Simulation summary

With r2SCAN meta-GGA, we obtain for BaCeSn2S6 (Pmc21) a calculated energy gap of 0.0 eV.

Calculations on Cs2Tl2CaCl6 (C2/m) with HSE06 hybrid DFT yield a calculated energy gap of 4.8 eV.

With r2SCAN meta-GGA, we obtain for Na<sub>2</sub>ReN<sub>3</sub> (Cmc2<sub>1</sub>) a calculated energy gap of 1.9 eV.

Calculations on La<sub>2</sub>CoAgC (P4/mmm) with r2SCAN meta-GGA yield a calculated energy gap of 0.0 eV.

Calculations on CsCrTe2 (R3m) with r²SCAN+rVV10 yield a calculated energy gap of 0.8 eV.

With HSE06 hybrid DFT, we obtain for 1T'-WTe2 (P21/m) a calculated energy gap of 0.0 eV. Experimentally, WTe2 (1T' monolayer, Pmn21) has a band gap of 0.06 eV (monolayer, film, ARPES).

With HSE06 hybrid DFT, we obtain for C<sub>8</sub>H<sub>14</sub>O<sub>4</sub> (P2<sub>1</sub>/c) a calculated energy gap of 7.0 eV.

With HSE06 hybrid DFT, we obtain for Fr<sub>2</sub>GeP<sub>2</sub> (Ibam) a calculated energy gap of 1.8 eV.

With r2SCAN meta-GGA, we obtain for YZr<sub>4</sub>N<sub>6</sub> (Cmcm) a calculated energy gap of 0.0 eV.

With r2SCAN meta-GGA, we obtain for GdNi<sub>2</sub>Si<sub>2</sub> (I4/mmm) a calculated energy gap of 0.0 eV.

With HSE06 hybrid DFT, we obtain for AlSCl (Pca2<sub>1</sub>) a calculated energy gap of 5.7 eV.

Calculations on Li<sub>2</sub>SrZnF<sub>6</sub> (R3) with HSE06 hybrid DFT yield a calculated energy gap of 7.9 eV.